Simulation summary

We ran r2SCAN+rVV10 on monoclinic MgO6Sr2Te (C2/m, no. 12) and found that its atomic volume is 12.3 Å3/atom.
When a Pt-on-Al substitution in tetragonal indium aluminum phosphide InAlP2 (P-4m2, no. 115) is calculated with r2SCAN, against HSE06's band edges, the donor ionisation energy (EC − ED) is 1.74 eV, the energy of the defect's acceptor level (E_VBM = 0) is 1.01 eV and the deepest defect energy level (above the VBM or below the CBM, whichever is closer) is 1.01 eV.
We ran the study of adsorption in HSE06 (starting from r2SCAN's structures) on a (0001)-oriented surface of AlB2-type tantalum diboride (P6/mmm, no. 191) and found that its HSE06-calculated hydrogen adsorption energy ΔE_H is -1.118 eV.
When orthorhombic yttrium(III) selenide (Y2Se3) (Fddd, no. 70) is calculated with HSE06 with spin-orbit coupling where it matters, at 300 K, the hole density-of-states effective mass (HSE06) is 1.01 m₀.
When a (211)-oriented surface of B2 RhSc is calculated with r2SCAN+rVV10, the surface energy γ is 2.23 J m⁻².
When hafnium tin carbide MAX phase is calculated with r2SCAN meta-GGA, the K0 is 147 GPa. As measured, Hf2SnC (P63/mmc) has a bulk modulus of 169 GPa (211 MAX phase, hexagonal, powder, 300 K, high-pressure energy-dispersive XRD in DAC).
We ran r2SCAN, against HSE06's band edges on interstitial Na in CaSi2O5 (P-1) and found that its donor ionisation energy (EC − ED) is 1.54 eV and its deepest defect energy level (above the VBM or below the CBM, whichever is closer) is 1.54 eV.
When triclinic La4SSe7 (P1, no. 1) is calculated with r2SCAN+rVV10, the density is 6.18 g/cm³, the signed distance to the hull of all other phases (positive above) is 4 meV atom⁻¹ and the E_coh per atom is 5.30 eV/atom.
We ran r2SCAN+rVV10 on Ag3PTe4 (Pmn21) and found that its G-modulus is 12 GPa and its tensile modulus is 33 GPa.
We ran r2SCAN+rVV10 on orthorhombic Ba-Cu compound Ba4Cu (Cmce, no. 64) and found that its density is 3.79 g/cm³, its signed distance to the hull of all other phases (positive above) is 35 meV atom⁻¹, its E_coh per atom is 2.58 eV/atom and its total DOS at the Fermi energy is 0.81 per eV per atom.
We ran r2SCAN+rVV10 on triclinic Bi24Sb7Se48Zr (P1, no. 1) and found that its atomic volume is 28.9 Å3/atom.
We ran r2SCANh on triclinic As6Ga17InO42 (P1, no. 1) and found that its calculated band gap is 4.34 eV.
When tetragonal Cu-Au compound CuAu3 (I4/mmm, no. 139) is calculated with r2SCAN meta-GGA, the net magnetic moment μ is 0.00 Bohr magnetons per atom.
We ran HSE06 hybrid DFT on trirutile zinc antimonate and found that its calculated minimum direct band gap is 2.77 eV and its calculated Eg^SOC is 2.77 eV. Experiment gives ZnSb2O6 (P42/mnm) a band gap of 3.38 eV (tri-rutile, single crystal, optical absorption) and a band gap of 3.31 eV (single crystal, 295 K, UV-vis absorption edge).
When monoclinic I2Se2V (C2/m, no. 12) is calculated with r2SCAN+rVV10, the density is 5.22 g/cm³, the signed distance to the hull of all other phases (positive above) is 45 meV atom⁻¹ and the E_coh per atom is 3.15 eV/atom.
When trigonal bismuth antimonide BiSb2 (P-3m1, no. 164) is calculated with r2SCAN+rVV10, the atomic volume is 32.4 Å3/atom.
We ran r2SCAN+rVV10 on a (100)-oriented surface of monoclinic Ca-Cu-Ag compound Ca3CuAg (P2_1/m, no. 11) and found that its surface energy γ is 0.69 J m⁻².
We ran r2SCAN meta-GGA on V3Mn2Ru (P4/mmm) (no spin) and found that its atomic volume is 12.2 Å3/atom.
When a neutral Si monovacancy in tetragonal Ag2BeSiTe4 (I-4, no. 82) is calculated with r2SCAN+rVV10, the change in total cell magnetization due to one vacancy is 0.00 μ_B.
We ran rev-vdW-DF2 on rhombohedral Bi2Se4Si (R-3m, no. 166) and found that its calculated band gap is 0.25 eV.
When interstitial N in triclinic barium ruthenium oxide Ba2Ru7O18 (P-1, no. 2) is calculated with r2SCAN meta-GGA, the relaxation volume Ω_rel of an interstitial nitrogen atom is 10.4 Å^3 and the change in total magnetization of the cell upon insertion of one N atom is 1.11 μ_B.
When a (001)-oriented surface of monoclinic zirconium titanium telluride ZrTiTe4 (P2/m, no. 10) is calculated with optB86b-vdW, the WF is 5.05 eV.
We ran r2SCAN meta-GGA on hexagonal Li-Ni-Ga compound LiNi6Ga6 (P6/mmm, no. 191) and found that its G-modulus is 71 GPa and its tensile modulus is 181 GPa.
We ran r2SCAN+rVV10 on La3PtSn (Pnma) (remark: the magnetic order is undecided) and found that its largest local moment is 0.11 μ_B, its μ_0M_s is 0.06 T and its abs((N_↑ − N_↓)/(N_↑ + N_↓)) at EF is 13 %.